When vanadium dioxide (Pnma) is calculated with HSE, the computed least direct gap is 2.37 eV. When NbOF3 (P-421m) is calculated with HSE, the computed least direct gap is 5.61 eV and the computed band gap with spin-orbit coupling is 5.54 eV. When CsAl3P6O20 (Aea2) is calculated with HSE, the computed least direct gap is 7.48 eV and the computed band gap with spin-orbit coupling is 7.48 eV. We ran HSE on BaPtGeO6 (P312) and found that its computed least direct gap is 0.95 eV. When LiTiF5 (C2/c) is calculated with HSE, the computed least direct gap is 6.41 eV and the computed band gap with spin-orbit coupling is 6.37 eV. We ran HSE on KUO3I (P21/m) and found that its computed least direct gap is 2.57 eV, its computed band gap with spin-orbit coupling is 2.00 eV and its computed least direct gap with spin-orbit coupling is 2.00 eV. In the lab, TlI (Cmcm) shows a band gap of 2.8 eV and a band gap of 2.87 eV (single crystal, 2 K, polarised reflectance). When CsCl-type TlI (Pm-3m) is calculated with HSE, the computed least direct gap is 2.57 eV, the computed band gap with spin-orbit coupling is 1.27 eV and the computed least direct gap with spin-orbit coupling is 2.20 eV. When RbTlPu2Cl8 (P2/m) is calculated with HSE, the computed least direct gap is 3.59 eV. When RaSeF6 (R-3m) is calculated with HSE, the computed least direct gap is 5.63 eV, the computed band gap with spin-orbit coupling is 5.48 eV and the computed least direct gap with spin-orbit coupling is 5.51 eV. When AlV2Se4 (Fd-3m) is calculated with HSE, the computed least direct gap is 1.29 eV. We ran HSE on K3P2 (C2/c) and found that its computed least direct gap is 0.07 eV. When KCaPu2Br8 (P2/m) is calculated with HSE, the computed least direct gap is 0.13 eV. When BaSrAuSb (F-43m) is calculated with r²SCAN+rVV10, the computed least direct gap is 1.22 eV and the computed band gap with spin-orbit coupling is 0.79 eV. When C17H15ClN2O5 (P-1) is calculated with HSE, the computed least direct gap is 2.79 eV and the computed band gap with spin-orbit coupling is 2.79 eV. We ran HSE on KPuVO5 (C2/c) and found that its computed least direct gap is 2.64 eV. We ran HSE on C12H8N4S (C2/c) and found that its computed least direct gap is 3.62 eV and its computed band gap with spin-orbit coupling is 3.56 eV.